DFT results

At the DFT-r2SCAN level, monoclinic Cu<sub>2</sub>HgSe<sub>3</sub>SnTe (Cm, #8) (-1% biaxial strain in the (010) plane) (remark: without LO-TO splitting) shows a maximum zone-center phonon frequency (no LO-TO splitting) of 224 cm-1. At the DFT-PBEsol level, YO2 (Immm) (remark: without LO-TO splitting) shows a maximum zone-center phonon frequency (no LO-TO splitting) of 890 cm-1. According to DFT-HSE06, rhombohedral niobium indium carbide (R3m, #160) (remark: without LO-TO splitting) has a maximum zone-center phonon frequency (no LO-TO splitting) of 645 cm-1. At the DFT-PBEsol level, Ni6AlAs (P4/mmm) (remark: without LO-TO splitting) shows a maximum zone-center phonon frequency (no LO-TO splitting) of 341 cm-1. At the DFT-r2SCAN level, ThCr2Si2-type Co<sub>2</sub>LaP<sub>2</sub> (I4/mmm, #139) (remark: without LO-TO splitting) shows a maximum zone-center phonon frequency (no LO-TO splitting) of 374 cm-1. Experimentally, it has a highest zone-centre phonon of 347.6 cm⁻¹ (single crystal, Raman). At the DFT-PBEsol level, monoclinic GePbSi<sub>6</sub> (Cm, #8) (remark: without LO-TO splitting) shows a maximum zone-center phonon frequency (no LO-TO splitting) of 467 cm-1. At the MACE-MPA-0 (machine-learned potential) level, trigonal Cd<sub>6</sub>S<sub>5</sub>Se (P-3m1, #164) (remark: without LO-TO splitting) shows a maximum zone-center phonon frequency (no LO-TO splitting) of 250 cm-1. According to DFT-PBEsol, monoclinic Hg<sub>3</sub>Se<sub>4</sub>Te<sub>2</sub>Zn<sub>3</sub> (Cm, #8) (remark: without LO-TO splitting) has a maximum zone-center phonon frequency (no LO-TO splitting) of 208 cm-1.